Simulation summary

- cubic Rb₂LiNF₆ in Fm-3m: hybrid DFT (HSE06) lattice parameter a 8.085 Å, volumetric mass density 3.844 g/cm3, mean distance to the closest neighbouring atom 2.068 Å
- trigonal Ti₃CoPt₂Si₃ in P3m1, under biaxial strain of -2% in the (0001) plane: DFT (r2SCAN) lattice parameter a 3.917 Å, lattice parameter c 10.82 Å, volumetric mass density 7.817 g/cm3, mean distance to the closest neighbouring atom 2.447 Å, d_min(Co–first shell) 2.416 Å, maximum distance from Co to its first-shell neighbors 2.789 Å
- rhombohedral SbTlF₆ in R-3: DFT (r2SCAN) (remark: doubtful: two programs disagree under PBEsol) lattice parameter a 5.574 Å; vs experiment: a = 7.67 Å (powder X-ray diffraction)
- Co7Al2 in P-3m1, no spin: DFT (PBEsol) lattice parameter a 3.923 Å, lattice parameter c 7.179 Å, volumetric mass density 8.098 g/cm3, mean distance to the closest neighbouring atom 2.343 Å
- monoclinic Nb₂CoAl₄ in Cm, treated as non-magnetic: DFT (r2SCAN) lattice parameter a 10.61 Å, lattice parameter b 2.893 Å, lattice parameter c 7.068 Å, volumetric mass density 5.509 g/cm3, mean distance to the closest neighbouring atom 2.587 Å
- orthorhombic Fe₂Pt₂Ni₃ in Cmmm: DFT (PBEsol) lattice parameter a 3.842 Å, lattice parameter b 17.20 Å, lattice parameter c 2.592 Å, volumetric mass density 13.15 g/cm3, mean distance to the closest neighbouring atom 2.426 Å, d_min(Pt–first shell) 2.524 Å
- monoclinic Sr₃Ga₂As₄ in C2/m, uniaxially strained by +1% along [010]: DFT (r2SCAN) lattice parameter a 14.23 Å, lattice parameter b 4.291 Å, lattice parameter c 10.29 Å, volumetric mass density 4.677 g/cm3, mean distance to the closest neighbouring atom 2.651 Å, d_min(As–first shell) 2.406 Å; vs experiment: unstrained Sr3Ga2As4 (C2/c): density = 4.847 g/cm³ (single crystal, 200 K, calculated from X-ray cell)
- orthorhombic ordered SnSe₀.₇₅Te₀.₂₅ in Cmmm, under biaxial strain of +2.4% in the (010) plane: DFT (r2SCAN) lattice parameter a 8.842 Å, lattice parameter b 12.18 Å, lattice parameter c 4.422 Å, volumetric mass density 5.855 g/cm3, mean distance to the closest neighbouring atom 3.026 Å, d_min(Se–first shell) 2.969 Å
- monoclinic Al₄S₄TeSe in Cm: HSE06+D3 lattice parameter a 21.10 Å, lattice parameter b 3.605 Å, lattice parameter c 6.054 Å, volumetric mass density 3.202 g/cm3, mean distance to the closest neighbouring atom 2.314 Å, conventional unit-cell parameter β 94.28 degrees
- orthorhombic Ti₂MoGe₂Si₄ in C222: DFT (r2SCAN) lattice parameter a 4.757 Å, lattice parameter b 8.272 Å, lattice parameter c 6.548 Å, volumetric mass density 5.791 g/cm3, mean distance to the closest neighbouring atom 2.547 Å
- monoclinic Ca₂Pt₂In in C2/c, under biaxial strain of +1.5% in the (100) plane: DFT (r2SCAN) lattice parameter a 9.976 Å, lattice parameter b 5.770 Å, lattice parameter c 8.268 Å, volumetric mass density 8.457 g/cm3, mean distance to the closest neighbouring atom 2.816 Å, d_min(Ca–first shell) 3.051 Å; vs experiment: Ca2Pt2In (C2/c): a = 10.043, b = 5.689, c = 8.131 Å (X-ray powder and single-crystal diffraction, on the paper's own axes)
- tetragonal MoPt₃Cu₂ in P4/mmm, under biaxial strain of -0.5% in the (001) plane: DFT (r2SCAN) lattice parameter a 2.754 Å, lattice parameter c 11.08 Å, volumetric mass density 15.97 g/cm3, mean distance to the closest neighbouring atom 2.664 Å, d_min(Cu–first shell) 2.623 Å, maximum distance from Cu to its first-shell neighbors 2.754 Å
- rhombohedral Hg₄Zn₃Se₂Te₅ in R3m: DFT (r2SCAN) lattice parameter a 4.423 Å, lattice parameter c 76.29 Å, volumetric mass density 6.915 g/cm3, mean distance to the closest neighbouring atom 2.659 Å, d_min(Hg–first shell) 2.650 Å, maximum distance from Hg to its first-shell neighbors 2.832 Å
- orthorhombic Zn₂Cd₂SSe₂Te in Amm2: hybrid DFT (HSE06) lattice parameter a 4.201 Å, lattice parameter b 8.397 Å, lattice parameter c 12.04 Å, volumetric mass density 5.266 g/cm3, mean distance to the closest neighbouring atom 2.506 Å
- orthorhombic Mn₄PtPdNi₂ in Cmmm, 10 GPa: DFT (PBEsol) lattice parameter a 5.088 Å, lattice parameter b 10.05 Å, lattice parameter c 3.564 Å, volumetric mass density 11.64 g/cm3, mean distance to the closest neighbouring atom 2.401 Å
- monoclinic In₅GaN₅As in Cm, under biaxial strain of -2% in the (001) plane: DFT (r2SCAN) lattice parameter a 13.20 Å, lattice parameter b 3.506 Å, lattice parameter c 8.708 Å, volumetric mass density 6.732 g/cm3, mean distance to the closest neighbouring atom 2.141 Å, d_min(Ga–first shell) 2.006 Å
- brownmillerite Sr₂In₂O₅ in Ima2, under biaxial strain of +1.6% in the (100) plane: DFT (r2SCAN) lattice parameter a 15.64 Å, lattice parameter b 6.176 Å, lattice parameter c 5.940 Å, volumetric mass density 5.614 g/cm3, mean distance to the closest neighbouring atom 2.180 Å, d_min(In–first shell) 2.032 Å; vs experiment: Sr2In2O5 (Ima2): a = 15.84, b = 6.049, c = 5.81 Å (diffraction, on the paper's own axes)
- monoclinic Pd₂PtC₂ in C2, under biaxial strain of -1.5% in the (010) plane: DFT (r2SCAN) lattice parameter a 9.768 Å, lattice parameter b 5.781 Å, lattice parameter c 5.109 Å, volumetric mass density 11.54 g/cm3, mean distance to the closest neighbouring atom 2.034 Å, d_min(Pd–first shell) 2.028 Å
- rhombohedral Mn₃Cr₅Fe₃Si₅ in R3m, under biaxial strain of +1.5% in the (0001) plane: DFT (r2SCAN) (remark: doubtful) lattice parameter a 8.233 Å, lattice parameter c 10.04 Å, volumetric mass density 6.196 g/cm3, mean distance to the closest neighbouring atom 2.460 Å, d_min(Si–first shell) 2.394 Å, maximum distance from Si to its first-shell neighbors 2.964 Å
- tetragonal BaIn₂Te₄ in I422: hybrid DFT (HSE06) lattice parameter a 8.663 Å, lattice parameter c 7.142 Å, volumetric mass density 5.436 g/cm3, mean distance to the closest neighbouring atom 2.932 Å
- hexagonal YAuO₂ in P6₃/mmc, under biaxial strain of -0.5% in the (0001) plane: DFT (PBEsol) lattice parameter a 3.516 Å, lattice parameter c 12.00 Å, volumetric mass density 8.217 g/cm3, mean distance to the closest neighbouring atom 2.070 Å, d_min(Au–first shell) 2.007 Å, maximum distance from Au to its first-shell neighbors 2.007 Å
- hexagonal Sc₅Ge₃ in P6₃/mcm, under biaxial strain of -1.5% in the (0001) plane: DFT (r2SCAN) lattice parameter a 7.817 Å, lattice parameter c 5.946 Å, volumetric mass density 4.673 g/cm3, mean distance to the closest neighbouring atom 2.726 Å, d_min(Ge–first shell) 2.693 Å, maximum distance from Ge to its first-shell neighbors 3.398 Å; vs experiment: unstrained Sc5Ge3 (hexagonal, P63/mcm): a = 7.94, c = 5.88 Å
- tetragonal Ba₂FeF₆ in I4/mmm, treated as non-magnetic: DFT (r2SCAN) lattice parameter a 4.009 Å, volumetric mass density 5.658 g/cm3, mean distance to the closest neighbouring atom 2.239 Å
- tetragonal sodium tetrathiotantalate in I-42m: hybrid DFT (HSE06) lattice parameter a 6.194 Å, lattice parameter c 11.86 Å, volumetric mass density 2.760 g/cm3, mean distance to the closest neighbouring atom 2.467 Å
- C40 vanadium disilicide, under biaxial strain of +1% in the (11-20) plane: DFT (r2SCAN) lattice parameter a 4.564 Å, lattice parameter c 6.385 Å, volumetric mass density 4.663 g/cm3, mean distance to the closest neighbouring atom 2.491 Å, d_min(V–first shell) 2.509 Å, maximum distance from V to its first-shell neighbors 2.681 Å; vs experiment: unstrained VSi2 (C40, P6222): a = 4.56, c = 6.36 Å; unstrained VSi2 (CrSi2 type, P6222): density = 4.71 g/cm³ (X-ray)
- orthorhombic MgCdZnHgTe₄ in Pmm2, uniaxially strained by +2% along [010]: DFT (r2SCAN) lattice parameter a 4.530 Å, lattice parameter b 4.634 Å, lattice parameter c 12.73 Å, volumetric mass density 5.673 g/cm3, mean distance to the closest neighbouring atom 2.771 Å, d_min(Te–first shell) 2.682 Å
- CaRhSe3 in Cmcm: DFT (r2SCAN) lattice parameter a 3.775 Å, lattice parameter b 11.67 Å, lattice parameter c 9.528 Å, volumetric mass density 6.012 g/cm3, mean distance to the closest neighbouring atom 2.605 Å, d_min(Rh–first shell) 2.501 Å
- CaIrO3-type ferric oxide, under biaxial strain of -2.4% in the (001) plane: DFT (r2SCAN) lattice parameter a 2.765 Å, lattice parameter b 9.177 Å, lattice parameter c 7.444 Å, volumetric mass density 5.614 g/cm3, mean distance to the closest neighbouring atom 1.979 Å, d_min(Fe–first shell) 1.976 Å; vs experiment: unstrained Fe2O3 (hematite, R-3c): density = 5.27 g/cm³ (initial density before shock)
- NaAgBaFeV2O8 in P3m1, -1% biaxial strain in the (0001) plane: hybrid DFT (HSE06) lattice parameter a 5.472 Å, lattice parameter c 7.007 Å, volumetric mass density 5.063 g/cm3, mean distance to the closest neighbouring atom 1.885 Å, strain perpendicular to the (0001) plane 0.779 %
- orthorhombic CuIrSnSe₄ in Imma: DFT (r2SCAN) lattice parameter a 7.569 Å, lattice parameter b 7.605 Å, lattice parameter c 10.66 Å, volumetric mass density 7.475 g/cm3, mean distance to the closest neighbouring atom 2.487 Å
- tetragonal Y₂Ni₃ZnGe₄ in P-4m2: DFT (r2SCAN) lattice parameter a 4.059 Å, lattice parameter c 9.850 Å, volumetric mass density 7.265 g/cm3, mean distance to the closest neighbouring atom 2.508 Å, d_min(Ge–first shell) 2.319 Å, maximum distance from Ge to its first-shell neighbors 2.475 Å
- hexagonal LuScCu₂Si₂ in P-6m2: DFT (PBEsol) lattice parameter a 4.060 Å, lattice parameter c 13.59 Å, volumetric mass density 6.902 g/cm3, mean distance to the closest neighbouring atom 2.514 Å